Computed values

Calculations on hexagonal C3Mo2SiZr2 in P63mc with PET-MAD-S 1.6 (machine-learned potential) yield an incompressibility of 198 GPa.
Calculations on Co3PdSi8 in Cmmm with SevenNet-l3i5 (machine-learned potential) yield an incompressibility of 151 GPa.
Calculations on antiperovskite Mn3PdN in Pm-3m with PET-OMat-S (machine-learned potential) (remark: not the ground state) yield an incompressibility of 158 GPa.
Calculations on FeAg3 in Pm-3m with DFT-PBE (remark: not the ground state) yield an incompressibility of 98 GPa.
Calculations on orthorhombic GeO8Si2Sn in Immm with MACE-MPA-0 (machine-learned potential) yield an incompressibility of 233 GPa.
Calculations on TiNb4Ru5 in P4/mmm with PET-OMat-S (machine-learned potential) yield an incompressibility of 222 GPa.
Experiment gives CdSe (P63mc) a bulk modulus of 53 GPa (wurtzite). With DFT-PBEsol, we obtain for wurtzite CdSe in P63mc an incompressibility of 53 GPa.
When LaGaO3 (Pnma) is measured, the bulk modulus is 165 GPa (second-order Birch-Murnaghan fit to published V-P data). Calculations on LaGaO3 in C2/m with DFT-PBEsol yield an incompressibility of 124 GPa.
With rigid-ion Morse (force field), we obtain for tetragonal CaO6SrZr2 in P4/mmm an incompressibility of 184 GPa.
With SevenNet-l3i5 (machine-learned potential), we obtain for tetragonal S2ScSi2V in P4mm an incompressibility of 94 GPa.
With SevenNet-0 (machine-learned potential), we obtain for cubic Cs2F6LaLi in Fm-3m an incompressibility of 33 GPa.
Calculations on zinc-blende GaBi in F-43m with DFT-PBE yield an incompressibility of 36 GPa.
In experiments on NbP (I41md), the bulk modulus is 207 GPa (synchrotron XRD in a diamond anvil cell). With DFT (LDA), we obtain for tetragonal NbP in I41md an incompressibility of 210 GPa.
In the lab, WN (P-6m2) shows a bulk modulus of 383 GPa. Calculations on δ-WN in P-6m2 with PET-OMAD-S (machine-learned potential) yield an incompressibility of 360 GPa.
Calculations on rhombohedral ordered RuSn0.25Si0.75 in R3 with PET-OMAD-S (machine-learned potential) yield an incompressibility of 193 GPa.
With SevenNet-0 (machine-learned potential), we obtain for monoclinic GeLa2O7Si in Cm an incompressibility of 106 GPa.
With rVV10, we obtain for trigonal S2Se3Te3W4 in P3m1 an incompressibility of 48 GPa.
Calculations on hexagonal GaHfHg in P-6m2 with PET-OMAD-S (machine-learned potential) yield an incompressibility of 116 GPa.
With SevenNet-l3i5 (machine-learned potential), we obtain for monoclinic O7Sc2SiZr in Cm an incompressibility of 115 GPa.
Measurements on AlN (P63mc) find a bulk modulus of 205 GPa. Calculations on wurtzite AlN in P63mc with DFT-r2SCAN yield an incompressibility of 211 GPa.
With DFT-PBEsol, we obtain for TaSbO5 in Cmcm an incompressibility of 206 GPa.
Calculations on hexagonal BaGeO3 in P63mc with rigid-ion Morse (force field) (remark: doubtful) yield an incompressibility of 77 GPa.
With PET-OMat-S (machine-learned potential), we obtain for orthorhombic ordered Ga0.5Al0.5Sb in Ima2 an incompressibility of 48 GPa.
Calculations on trigonal HgMn2S3 in P3m1 with MACE-MPA-0 (machine-learned potential) yield an incompressibility of 38 GPa.